According to SCAN0, n-butane (C₄H₁₀) has a calculated minimum direct band gap of 9.541 eV.

At the SCAN+rVV10 level, monoclinic Mg₃Cd₃Se₂Te₄ [Cm] shows a calculated minimum direct band gap of 1.697 eV.

According to HSE06, orthorhombic SnPb₄Se₂Te₃ [Imm2] (biaxially strained by +1.5% in the (010) plane) has a calculated minimum direct band gap of 0.840 eV, a strain energy of 3.042 meV per atom and an avg. in-plane stress (+ = tension) of 1.097 GPa.

According to HSE06, rhombohedral Be₂BO₃H [R-3c] (+3% biaxial strain in (0001), no Poisson relaxation) has a calculated minimum direct band gap of 7.571 eV, a hole eff. mass (directional harmonic avg.) of 1.504 mₑ, a strain energy of 22.39 meV per atom and an avg. in-plane stress (+ = tension) of 12.20 GPa.

At the r2SCAN0 level, tetragonal ordered Sn₀.₅Ge₀.₅Se₂ [P-42c] shows a calculated minimum direct band gap of 2.058 eV.

In the lab, WSSe (alloy, P63/mmc) shows an optical gap of 1.77 eV (1 layer, micro-photoluminescence peak). At the GLLB-SC level, trigonal WSSe [P3m1] (biaxially strained by +1.5% in the (0001) plane) shows a calculated minimum direct band gap of 0.703 eV.

At the HSE06 level, orthorhombic silver aluminate (biaxially strained by +0.5% in the (001) plane) shows a calculated minimum direct band gap of 2.651 eV and a median of the energy distribution of optical transitions of 10.01 eV.

At the r2SCAN level, monoclinic PbGe₃O₈ [C2/m] (+0.8% strain applied along the [010] axis) shows a calculated minimum direct band gap of 0.906 eV.

According to rSCAN, tetragonal TaCs₂OBr₅ [I4mm] has a calculated minimum direct band gap of 2.055 eV.

At the QSGW level, HfTiO4 [Pm] (on the lattice of HfZrO4) shows a calculated minimum direct band gap of 4.854 eV.

Experimentally, AgGaSe2 (I-42d) has a band gap of 1.7 eV (optical absorption edge). According to LDA, chalcopyrite silver gallium selenide has a calculated minimum direct band gap of 0.249 eV.

According to CAM-B3LYP, monoclinic ordered Sr₃Si₀.₇₅Ge₀.₂₅O [Pm] (+1.5% strain applied along the [001] axis) has a calculated minimum direct band gap of 3.220 eV.

According to HSE06, TiSiO4 [Pmmm] (-2% biaxial strain in the (001) plane) has a calculated minimum direct band gap of 2.912 eV.

At the WC level, monoclinic ordered Ga₀.₅Al₀.₅N [Cm] (biaxially strained by -2.4% in the (001) plane) shows a calculated minimum direct band gap of 3.112 eV.

At the HSE06 level, trigonal ordered Mg₀.₅Hg₀.₂₅Cd₀.₂₅Te [P3m1] shows a calculated minimum direct band gap of 1.379 eV and a median of the energy distribution of optical transitions of 5.317 eV.

At the r2SCAN level, monoclinic ordered Li₃Ba₂Ta₀.₅Nb₀.₅N₄ [C2] shows a calculated minimum direct band gap of 2.989 eV.

According to evGW0@r2SCAN, monoclinic ZrPtS₄ (zirconium platinum sulfide) [P2/m] (uniaxial [001] strain of +1%, laterally clamped) has a calculated minimum direct band gap of 1.974 eV.

As measured, CuGaO2 (Pna21) has a band gap of 1.47 eV (powder, diffuse reflectance absorption edge). At the r2SCANh level, wurtzite-derived beta-copper gallium oxide (remark: doubtful) shows a calculated minimum direct band gap of 0.648 eV.

According to vdW-DF-cx, tetragonal RuBi₄Br₂ (ruthenium bismuth bromide) [I4/m] (+3% biaxial strain in (110), no Poisson relaxation) has a calculated minimum direct band gap of 0.974 eV.

At the CAM-B3LYP level, monoclinic C₈H₆S₂ [P2₁/c] (+2.4% [001]/[010] shear strain) shows a calculated minimum direct band gap of 6.282 eV.

In the lab, Y2O3 (cubic, Ia-3) shows a band gap of 5.6 eV. At the DD-RSH-CAM level, monoclinic Y2O3 [C2/m] shows a calculated minimum direct band gap of 7.093 eV and a median of the energy distribution of optical transitions of 11.99 eV.

In experiments on unstrained In0.5Ga0.5P (alloy, F-43m), the band gap is 1.9 eV (298 K, direct, random alloy (disordered Ga/In)). At the LDA level, trigonal ordered In₀.₅Ga₀.₅P [P3m1] (-4.5% biaxial strain in (0001), no Poisson relaxation) shows a calculated minimum direct band gap of 0.790 eV.

According to HSE06, orthorhombic CdK₂SiTe₄ [Fmm2] (biaxially strained by +2.25% in the (010) plane) has a calculated minimum direct band gap of 1.557 eV, a hole eff. mass (directional harmonic avg.) of 0.614 mₑ, a strain energy of 4.298 meV per atom and an avg. in-plane stress (+ = tension) of 0.879 GPa.

At the MN12-SX level, BiAsSb2S3Te3 [Pm] shows a calculated minimum direct band gap of 0.418 eV and a median of the energy distribution of optical transitions of 2.615 eV.